Simulation summary

compound; space group; system; theory; remark; result; experiment
KAg2SbS4; I-42m; -; r2SCAN; -; formation energy -0.49 eV/atom; -
thorianite (thorium dioxide); -; using the r²SCAN-relaxed structure; G₀W₀@r2SCAN; -; calculated least direct gap 7.13 eV; band gap 5.4 eV (fluorite (cubic), single crystal, spectroscopic ellipsometry)
trinickel phosphide (Ni3P); I-4, no. 82; -; vdW-DF3-opt2; -; "lattice constant a 8.912 Å; lattice constant c 4.354 Å"; a = 8.956 Å (Ni3P type, XRD)
lithium azide (LiN3); C2/m, no. 12; -; MS2; -; "lattice constant a 5.543 Å; lattice constant b 3.295 Å; lattice constant c 4.854 Å; cell angle β 105.43 degrees"; a = 5.627, b = 3.319, c = 4.979 Å (on the paper's own axes)
zircon-type ZrSiO4; -; -; r2SCAN+D4; -; bulk modulus 229 GPa; bulk modulus 227.9 GPa (zircon, single crystal, 298 K, adiabatic, nonmetamict)
cubic cesium tin chloride; -; -; PBEsol; -; volume 33.6 Å³/atom; volume 33.35 Å³/atom (diffraction)
monoclinic zirconia; -; -; rev-vdW-DF2; -; "isotropic shear modulus 88.3 GPa; isotropic Young's modulus 225 GPa; isotropic Poisson's ratio 0.277; elastic constant C11 292 GPa; elastic constant C12 163 GPa; elastic constant C13 75.8 GPa"; shear modulus 96 GPa (monoclinic, polycrystal, 298 K), Young's modulus 241 GPa (monoclinic), Poisson's ratio 0.3 (monoclinic, ceramic)
orthorhombic calcium silicon nitride; -; -; HSE06; -; calculated band gap 4.76 eV; optical gap 4.5 eV (at an unstated temperature, by diffuse reflectance)
chalcopyrite manganese germanium diarsenide; -; -; HSE06; -; "lattice constant a 5.878 Å; lattice constant c 11.104 Å"; -
hexagonal vanadium disilicide; -; -; OFR2; -; magnetic moment 0.00 μB/atom; -
bismuth zinc oxyborate (Bi2ZnB2O7); Pba2, no. 32; -; r2SCAN; -; "lattice constant a 10.831 Å; lattice constant b 11.009 Å; lattice constant c 4.903 Å"; a = 10.823, b = 11.016, c = 4.884 Å (293 K, diffraction, on the paper's own axes)
cubic aluminum antimonide; -; -; B3LYP; -; "highest phonon at Γ with LO-TO splitting 329 cm⁻¹; LO phonon at Γ 329 cm⁻¹"; zone-centre LO phonon 339.6 cm⁻¹ (Raman)
3R-zirconium dichloride; -; -; revTPSS; it relaxed far from the starting structure; formation energy -1.76 eV/atom; ZrCl2 (phase not stated): formation enthalpy -120 kcal/mol (single crystal, 298.15 K)
L12 HfRh3; -; -; OFR2; -; "longitudinal speed of sound 5.51 km/s; transverse speed of sound 3.05 km/s; Debye temperature 409 K"; Debye temperature 400 K (Cu3Au type, calorimetric, annealed 3 h at 1700 °C, low-temperature specific heat)
wurtzite InN; P63mc; -; HSEsol; of the electrons alone, at long wavelengths; "refractive index 2.67; birefringence 0.0348"; refractive index 2.8 (wurtzite, at 400 nm)
silver tin selenide (Ag8SnSe6); Pmn2_1, no. 31; -; LDA; it relaxed far from the starting structure; volume 21.3 Å³/atom; volume 22.80 Å³/atom (diffraction)
brucite magnesium hydroxide; -; -; r2SCAN0, Reuss's bound, as under hydrostatic pressure; -; bulk modulus 47 GPa; bulk modulus 39.6 GPa (brucite (CdI2-type, trigonal), 300 K, synchrotron powder X-ray diffraction under pressure)
LaNi12B6; Cmc21; -; RPBE; -; "lattice constant a 9.691 Å; lattice constant b 7.477 Å; lattice constant c 11.183 Å"; a = 9.598, b = 7.414, c = 11.075 Å (diffraction, on the paper's own axes)
barium manganese phosphide (BaMn2P2); I4/mmm, no. 139; -; optB86b-vdW; -; volume 18.1 Å³/atom; volume 21.29 Å³/atom (diffraction)
alpha-magnesium hydride; P4_2/mnm, no. 136; -; vdW-DF3-opt2; -; "lattice constant a 4.496 Å; lattice constant c 2.999 Å"; a = 4.518, c = 3.021 Å (rutile, powder, synchrotron XRD)
zirconium germanate (ZrGeO4); I4_1/a, no. 88; -; PBE; -; "elastic constant C33 276 GPa; elastic constant C44 65.0 GPa; elastic constant C66 92.4 GPa"; -
zinc-blende ZnS; F-43m, no. 216; -; BLYP; -; calculated band gap 1.75 eV; band gap 3.8 eV (zincblende, direct)
RbSn2Br5; I4/mcm; -; r2SCANh; -; "lattice constant a 8.480 Å; lattice constant c 15.018 Å"; a = 8.433, c = 14.735 Å (tetragonal, (NH4)Pb2Br5 type, 295 K, neutron powder diffraction)
chalcopyrite copper gallium diselenide; I-42d, no. 122; -; optB88-vdW; -; bulk modulus 61 GPa; bulk modulus 71 GPa (chalcopyrite)